r2SCAN meta-GGA gives orthorhombic In3GaF6 (Fmmm, No. 69) (remark: has imaginary modes; without LO-TO splitting) a highest Γ-point phonon frequency of 517 1/cm.
r2SCAN meta-GGA predicts that triclinic Bi3NbO7 (P-1, No. 2) (remark: has imaginary modes; without LO-TO splitting) has a highest Γ-point phonon frequency of 803 1/cm.
r2SCAN meta-GGA gives monoclinic Ca2ZnPN (P21/m, No. 11) (remark: without LO-TO splitting) a highest Γ-point phonon frequency of 627 1/cm.
r2SCAN meta-GGA predicts that hexagonal copper thiocyanate (CuSCN) (P63mc, No. 186) (remark: without LO-TO splitting) has a highest Γ-point phonon frequency of 2204 1/cm. In experiments on CuSCN (3-layer polytype, R3m), the highest zone-centre phonon is 2173 cm⁻¹ (powder, Raman).
r2SCAN meta-GGA gives hexagonal Zr5CuBi3 (P63/mcm, No. 193) (remark: without LO-TO splitting) a highest Γ-point phonon frequency of 245 1/cm.
r2SCAN meta-GGA predicts that monoclinic AlNb(PO4)2(SO4) (Cc, No. 9) (remark: without LO-TO splitting) has a highest Γ-point phonon frequency of 1358 1/cm.
r²SCAN+rVV10 predicts that triclinic NaI·2H2O (P-1, No. 2) (remark: without LO-TO splitting) has a highest Γ-point phonon frequency of 3635 1/cm.
r2SCAN meta-GGA gives monoclinic lutetium molybdate (Lu2Mo3O12) (C2/c, No. 15) (remark: without LO-TO splitting) a highest Γ-point phonon frequency of 928 1/cm.